Computed values

According to MACE-MPA-0 (machine-learned potential), NiAg2Hg [C2/m] has an average volume per atom of 17.1 Å³ per atom.
According to r2SCANh, magnesium titanate [P4mm] has a calculated minimum vertical band gap of 4.614 eV. Measurements on MgTiO3 (R-3) find a band gap of 3.7 eV (298 K).
At the PBEsol level, HfZr3O8 [Amm2] (+1.5% axial strain in the [100] direction) shows a calculated electronic band gap of 4.01 eV.
At the LAK level, Cd5Sn [R32] (under biaxial strain of +1% in the (0001) plane) shows a DOS within ~0.2 eV of E_F of 0.376 states/eV per atom.
At the HSE06 level, ScCu2InO4 [P-3m1] shows a calculated electronic band gap of 2.12 eV.
At the PET-MAD-S 1.6 (machine-learned potential) level, HfTiN [Cmmm] shows an average volume per atom of 13.8 Å³ per atom.
At the rVV10 level, a 2D sheet of molybdenum ditelluride shows an average two-dimensional elastic modulus E_2D of 73.89 N/m.
According to PBEsol, MgCuBi [F-43m] (in the MgCuSn lattice) has a DOS within ~0.2 eV of E_F of 0.167 states/eV per atom, a mean Fermi speed of 8.061 10⁵ m/s, an isotropically averaged Drude plasma energy of 3.784 eV and a ⟨ρλ⟩ (orientational average) of 28.64 10⁻¹⁶ Ω m².
At the r2SCAN level, NaAg2CrF6 [P2_1/c] shows a maximum spin magnetic moment on a single atom of 2.870 μB.
At the optB88-vdW level, melonite (nickel ditelluride) shows a DOS within ~0.2 eV of E_F of 0.588 states/eV per atom and a mean Fermi speed of 5.358 10⁵ m/s.
According to PBE, LaYTi2O6 [Pm] (in the LaYSc2O6 lattice) has a magnetization M of 0.20 μB per atom.
According to PET-MAD-S 1.6 (machine-learned potential), Ba2LaTaO6 [C2/m] (under biaxial strain of +2% in the (001) plane) has an average volume per atom of 16.5 Å³ per atom.
According to PBE, La2LuAlO6 [R-3] (under biaxial strain of -0.75% in the (0001) plane) has a calculated electronic band gap of 4.43 eV.
At the r2SCAN level, niobium pentoxide [P2/m] shows an average volume per atom of 13.8 Å³ per atom. Experiment gives Nb2O5 (C2/c) a volume of 11.91 Å³/atom (diffraction).
At the PET-MAD-S 1.6 (machine-learned potential) level, rutile tungsten dioxide [P4_2/mnm] (under biaxial strain of -0.8% in the (001) plane) shows a strain energy per atom of 2.974 meV per atom and a half-trace of the in-plane stress tensor (compression negative) of -5.458 GPa.
According to r2SCAN, Sc2InAl2N5 [I4/mmm] (+1% uniaxial strain along [001]) has a calculated minimum vertical band gap of 1.208 eV.